First-principles data

LuBiSc₂O₆ (P4/mmm)
functional: MACE-MPA-0 (machine-learned potential)
remark: without LO-TO splitting
highest zone-center phonon frequency: 786 cm-1

ordered In₀.₅Al₀.₅As₀.₅Sb₀.₅ (P3m1)
functional: r2SCAN+D4
remark: without LO-TO splitting
highest zone-center phonon frequency: 349 cm-1

Al3PAs2 (Imm2)
functional: PBE
remark: without LO-TO splitting
highest zone-center phonon frequency: 409 cm-1

LiAg₂Ge (Fm3̄m)
functional: PBE
remark: without LO-TO splitting
highest zone-center phonon frequency: 298 cm-1

Mg2GeSiO6 (R3)
functional: rigid-ion Morse (force field)
remark: without LO-TO splitting
highest zone-center phonon frequency: 892 cm-1

hcp Li, (112̄0)-plane biaxial strain: +3.6%
functional: MEAM (force field)
remark: without LO-TO splitting
highest zone-center phonon frequency: 230 cm-1

GeHf₂O₆ (C222)
functional: MACE-MPA-0 (machine-learned potential)
remark: without LO-TO splitting
highest zone-center phonon frequency: 894 cm-1

TlAlPAs (Pmm2), using the InAlPAs cell parameters
functional: PET-OMat-S (machine-learned potential)
remark: without LO-TO splitting
highest zone-center phonon frequency: 407 cm-1

InGaAlP3 (P3m1)
functional: PET-MAD-S 1.6 (machine-learned potential)
remark: without LO-TO splitting
highest zone-center phonon frequency: 439 cm-1

WCoAs (P4/nmm)
functional: PET-OMat-S (machine-learned potential)
remark: without LO-TO splitting
highest zone-center phonon frequency: 326 cm-1

ordered Ga₀.₅Al₀.₅As₀.₅Sb₀.₅ (Pmm2)
functional: PBE
remark: without LO-TO splitting
highest zone-center phonon frequency: 332 cm-1

hexagonal NiTe, [0001] axis strained by -3%, remaining dimensions unchanged
functional: PBEsol
remark: without LO-TO splitting
highest zone-center phonon frequency: 254 cm-1

LiAg₂Al (P4/mmm), (001)-plane biaxial strain: +0.5%
functional: BLYP
remark: without LO-TO splitting
highest zone-center phonon frequency: 325 cm-1

LiAuCu (Imma)
functional: PET-MAD-S 1.6 (machine-learned potential)
remark: without LO-TO splitting
highest zone-center phonon frequency: 311 cm-1

Sb₂Te₃ (Pnma)
functional: PBE+D3(BJ)
remark: without LO-TO splitting
highest zone-center phonon frequency: 166 cm-1
measured: Sb2Te3 (rhombohedral, R-3m): highest zone-centre phonon 165 cm⁻¹ (Raman spectroscopy)

SbCl₃, 2D sheet
functional: PBEsol
remark: without LO-TO splitting
highest zone-center phonon frequency: 279 cm-1

ordered Sn₀.₂Si₀.₈C (P3m1)
functional: SevenNet-l3i5 (machine-learned potential)
remark: without LO-TO splitting
highest zone-center phonon frequency: 880 cm-1

ScAl3C3 (P63/mmc), +1% uniaxial strain along [0001]
functional: CHGNet 0.3.0 (machine-learned potential)
remark: without LO-TO splitting
highest zone-center phonon frequency: 651 cm-1

SnPbGe2 (Pmm2)
functional: r2SCAN
remark: without LO-TO splitting
highest zone-center phonon frequency: 225 cm-1

AlN (Fm3̄m), (111)-plane biaxial strain: -0.8%
functional: PET-MAD-S 1.6 (machine-learned potential)
remark: without LO-TO splitting
highest zone-center phonon frequency: 469 cm-1
measured: AlN (F-43m): highest zone-centre phonon 646 cm⁻¹ (film, infrared spectroscopic ellipsometry)

ordered Mg₀.₅Zn₀.₅S₀.₂₅Se₀.₇₅ (P3m1), (0001)-plane biaxial strain: -1%
functional: PBEsol
remark: without LO-TO splitting
highest zone-center phonon frequency: 345 cm-1

BaPbRu2O6 (Imm2)
functional: MACE-MPA-0 (machine-learned potential)
remark: without LO-TO splitting
highest zone-center phonon frequency: 540 cm-1

TiMg (Pm3̄m)
functional: MACE-MPA-0 (machine-learned potential)
remark: without LO-TO splitting
highest zone-center phonon frequency: 295 cm-1

PtCu₂ (P3̄m1), (0001)-plane biaxial strain: +1%
functional: PET-MAD-S 1.6 (machine-learned potential)
remark: without LO-TO splitting
highest zone-center phonon frequency: 243 cm-1

TiO2 (I41/amd), on the lattice of HfO2
functional: MACE-MPA-0+D3(BJ) (machine-learned potential)
remark: without LO-TO splitting
highest zone-center phonon frequency: 458 cm-1
measured: unstrained TiO2 (rutile, P42/mnm): highest zone-centre phonon 826 cm⁻¹ (single crystal, B2g mode)

C15 YIr₂
functional: MACE-MPA-0 (machine-learned potential)
remark: without LO-TO splitting
highest zone-center phonon frequency: 219 cm-1

SrCaRuTaO₆ (F4̄3m)
functional: PET-OMat-S (machine-learned potential)
remark: without LO-TO splitting
highest zone-center phonon frequency: 844 cm-1

In₃P₂As (P3m1)
functional: r2SCAN
remark: without LO-TO splitting
highest zone-center phonon frequency: 327 cm-1

L12 Ag₃In
functional: MACE-MPA-0 (machine-learned potential)
remark: without LO-TO splitting
highest zone-center phonon frequency: 132 cm-1

GaBNP (P-6m2), +0.5% biaxial strain in the (0001) plane
functional: LDA
remark: without LO-TO splitting
highest zone-center phonon frequency: 969 cm-1

ordered In₀.₅Al₀.₅Sb (P4̄m2), (001)-plane biaxial strain: -0.75%
functional: LDA
remark: without LO-TO splitting
highest zone-center phonon frequency: 316 cm-1

In5AlN6 (Pmm2)
functional: GFN1-xTB (tight binding)
remark: without LO-TO splitting
highest zone-center phonon frequency: 479 cm-1